Formula	Space group	System	Functional	Calculated energy band gap [eV]	lab value
GaInN₂	Cm, monoclinic	ε = +1.6% along [100], all other strain components zero	PBE+D3(BJ)	0.27	In0.5Ga0.5N (alloy, wurtzite, P63mc): band gap 1.75 eV (film, 295 K, optical absorption)
CoNiRu₂Si₈	R3m, rhombohedral	-	r2SCAN	0.00	-
InAlO3	R3c	-	PBE	2.31	-
lead zirconium oxide	Amm2, orthorhombic	(001) biaxial strain, ε = -2%	HSE06@PBE	3.73	-